## Cd6SSe5 [P31m]
DFT-PBEsol results
K$_0$: 54 GPa

## C2 Fe5 V1 [P2$_1$, monoclinic]
DFT (r2SCAN) results
remark: doubtful
heat of formation: 0.03 eV/atom

## Al2 H2 Sr1 [P$\bar{3}$m1, trigonal]
DFT-PBEsol results
heat of formation: -0.33 eV/atom

## Ruddlesden-Popper Sr$_3$Mn$_2$O$_7$, neutral Sr vacancy (V$_{\mathrm{Sr}}$) (12-fold site), periodic cell with 48 atoms
BEEF-vdW results
remark: not the ground state
net magnetic moment of the simulation cell (spin only): 22 μB
maximum site-projected spin moment: 2.490 μB

## Co3 Ir1 Ni1 [Cm, monoclinic]
GAM results
magnetic moment per atom: 1.37 μ_B/atom

## C14 Laves phase Na$_2$Ba [P6$_3$/mmc, hexagonal], neutral Na vacancy (V$_{\mathrm{Na}}$) (site 1 of 2), periodic cell with 36 atoms
DFT (r2SCAN) results
DOS within ~0.4 eV of E$_F$: 0.825 states/eV per atom

## Mo2 Ta1 Ti2(0001) [R$\bar{3}$m, rhombohedral], film 9.2 angstroms in thickness
DFT (LDA) results
DOS within ~0.2 eV of E$_F$: 1.250 states/eV per atom

## Ca1 Ga1 Ni2 [C2/m, monoclinic], Na on the Ca site (Na$_{\mathrm{Ca}}$) (20-fold site), 1 out of 9
hybrid DFT (HSE06) results
DOS within ~0.4 eV of E$_F$: 0.344 states/eV per atom

## AlPSiS [P3m1], sheet, 2 layers
HSE06+D3 results
computed lowest direct band-gap energy E$_{dir}$: 2.232 eV
harmonic mean of the directional hole effective masses: 2.925 m_0

## Ir3 Ru3 W2 [P$\bar{6}$m2, hexagonal], Mo on the W site (Mo$_{\mathrm{W}}$) (site 1 of 2), 1 out of 6
DFT (r2SCAN) results
ΔE$_{sub}$: 0.05 eV

## As4 Ga2 Mg1 Si1 [I$\bar{4}$2m, tetragonal]
MACE-MPA-0 (machine-learned potential) results
volume per atom: 23.9 Å3/atom

## orthorhombic MgGeN2 [Pna21], V substituting for Mg, 1 in 8
hybrid DFT (HSE06) results
computed largest gap near E$_F$: 1.598 eV
computed ε(lowest unoccupied) − ε(highest occupied): 1.458 eV
net magnetic moment of the simulation cell (spin only): 3 μB
maximum site-projected spin moment: 2.261 μB
observed: MgGeN2 (Pna21): band gap 4.28 eV (film, optical transmittance)

## Mo1 Nb2 S8 Ta1 [P$\bar{6}$m2, hexagonal], neutral interstitial Nb (Nb$_{\mathrm{i}}$), vs. pure elements, 48 atoms/cell
r2SCAN+D3(BJ) results
remark: doubtful
formation energy E$_f$: -2.44 eV

## Ca1 Mg1 Y2 [P4mm, tetragonal]
DFT-PBEsol results
DOS within ~0.4 eV of E$_F$: 1.272 states/eV per atom

## H4 Mg2 Ru1 [Cmcm, orthorhombic], Na on the Mg site (Na$_{\mathrm{Mg}}$), 1 out of 16
SOGGA results
remark: doubtful: it includes the strain energy of another functional's geometry
ΔE$_{sub}$: 1.65 eV

## Ni2 Si1 [Pmmn, orthorhombic], neutral Ni vacancy (V$_{\mathrm{Ni}}$) (12-fold site), Si-rich environment, 36 atoms per supercell
DFT-PBEsol results
formation energy E$_f$: 0.26 eV